Calculated properties

CuScCl2Br2 [Cm]
functional: LDA
lowest optical phonon at the zone centre (negative if imaginary): 48.81 cm⁻¹

InOBr [Pmmn], +4.5% strain along [010], no Poisson relaxation
functional: vdW-DF-cx
lowest optical phonon at the zone centre (negative if imaginary): 45.74 cm⁻¹

CGeSi4 [P3m1]
functional: GFN1-xTB (tight binding)
lowest optical phonon at the zone centre (negative if imaginary): 68.24 cm⁻¹

wurtzite InSb [P63mc]
functional: PET-MAD-S 1.6+D3(BJ) (machine-learned potential)
lowest optical phonon at the zone centre (negative if imaginary): 33.20 cm⁻¹

Co2PdMn [P2_1/m]
functional: MACE-MPA-0 (machine-learned potential)
lowest optical phonon at the zone centre (negative if imaginary): 86.27 cm⁻¹

half-Heusler ScAuSn, -1.5% strain applied along the [001] axis
functional: CHGNet 0.3.0+D3(BJ) (machine-learned potential)
lowest optical phonon at the zone centre (negative if imaginary): 101.5 cm⁻¹

wurtzite GaN, +0.5% strain applied along the [11-20] axis
functional: GGA-PBEsol
lowest optical phonon at the zone centre (negative if imaginary): 136.3 cm⁻¹
mean electronic relative permittivity: 5.914
long-wavelength refractive index (mean over directions): 2.432
observed: unstrained GaN (P63mc): electronic permittivity 5.35; unstrained GaN (wurtzite, P63mc): refractive index 2.35 (at 1000 nm)

BaFe2TiO6 [R3]
functional: PET-OMat-S (machine-learned potential)
lowest optical phonon at the zone centre (negative if imaginary): 115.9 cm⁻¹

ordered Hg0.5Zn0.5S [R3m], (0001) plane strained biaxially by +1%
functional: LDA
lowest optical phonon at the zone centre (negative if imaginary): 35.46 cm⁻¹

RuNiCu2 [P4/mmm]
functional: GGA-PBEsol
lowest optical phonon at the zone centre (negative if imaginary): 162.2 cm⁻¹

BAl3N4 [Pmm2]
functional: r²SCAN
lowest optical phonon at the zone centre (negative if imaginary): 208.3 cm⁻¹

K2CaC2O6 [R-3m], +1.5% uniaxial strain along [1-100]
functional: GGA-PBEsol
lowest optical phonon at the zone centre (negative if imaginary): 58.01 cm⁻¹
mean electronic relative permittivity: 2.610
long-wavelength refractive index (mean over directions): 1.615
observed: unstrained K2CaC2O6 (R-3m): refractive index 1.453 (at 589 nm, along c)

Y2Se3 [R-3m]
functional: PBE+D3(BJ)
lowest optical phonon at the zone centre (negative if imaginary): 56.31 cm⁻¹

Sn [Cmcm]
functional: PET-OMAD-S (machine-learned potential)
lowest optical phonon at the zone centre (negative if imaginary): 13.64 cm⁻¹

ordered Sn0.5Si0.5O2 [P-42_1m]
functional: GGA-PBE
lowest optical phonon at the zone centre (negative if imaginary): 152.5 cm⁻¹
mean electronic relative permittivity: 4.134
long-wavelength refractive index (mean over directions): 2.033

Cu3N [Pm-3m]
functional: PBEsol+U
lowest optical phonon at the zone centre (negative if imaginary): 94.56 cm⁻¹

ordered InP0.5As0.5 [P-4m2]
functional: PET-OMAD-S (machine-learned potential)
lowest optical phonon at the zone centre (negative if imaginary): 57.74 cm⁻¹

α2-Ti3Al, (0001) plane strained biaxially by -2.25%
functional: GGA-PBE
lowest optical phonon at the zone centre (negative if imaginary): 139.8 cm⁻¹

ordered Si0.5Ge0.5 [P2_1/m], (001) plane strained biaxially by +1.2%
functional: GFN1-xTB (tight binding)
lowest optical phonon at the zone centre (negative if imaginary): 69.89 cm⁻¹

In2GaNAs2 [Imm2]
functional: GGA-PBE
lowest optical phonon at the zone centre (negative if imaginary): 47.53 cm⁻¹

Sn3SeTe2 [P-3m1]
functional: GGA-PBEsol
lowest optical phonon at the zone centre (negative if imaginary): 28.47 cm⁻¹

TaBiV2O10 [P4]
functional: SevenNet-l3i5 (machine-learned potential)
lowest optical phonon at the zone centre (negative if imaginary): 37.16 cm⁻¹

GaBNAs [P-6m2], -1% strain applied along the [11-20] axis
functional: PBE+D3(BJ)
lowest optical phonon at the zone centre (negative if imaginary): 25.60 cm⁻¹

TiS2, free-standing 2D crystal
functional: r²SCAN+SOC
lowest optical phonon at the zone centre (negative if imaginary): 117.0 cm⁻¹